Crystal & Symmetry & System & experiment & Theory & Computed band gap Eg [eV] \\
\hline
Cu3 Li1 S4 Ti1 & #215 & - & band gap = 2.23 eV (powder, diffuse reflectance) & HISS & 2.97 \\
Ag1 K1 S4 Zn3 & #8 & - & - & MN12-SX & 2.05 \\
Cl6 Ge1 K2 Zn1 & #146 & biaxially strained by +3% in the (10-10) plane & - & DFT-HSE06 & 4.88 \\
Cu2Sb-type MnAlGe & P4/nmm & +2% biaxial strain in the (110) plane, other dimensions held & unstrained MnAlGe (P4/nmm): band gap = 0 eV (metallic, no gap) & DFT-HSE06 & 0.00 \\